Compound; Symmetry; Method; Cell volume per atom [Å³ per atom]; expt.
tetragonal PuSb (plutonium monoantimonide); P4/mmm, #123; r²SCAN+rVV10; 26.8; PuSb (Fm-3m): volume = 30.15 Å³/atom (diffraction)
orthorhombic La4SnP2; Cmcm, #63; r²SCAN+rVV10; 31.4; -
tetradymite-type Sb2Te2Se; R-3m; revTPSS; 30.8; volume = 30.32 Å³/atom (302 K, diffraction)
cubic BaSrInGa; F-43m, #216; DFT (r2SCAN); 34.6; -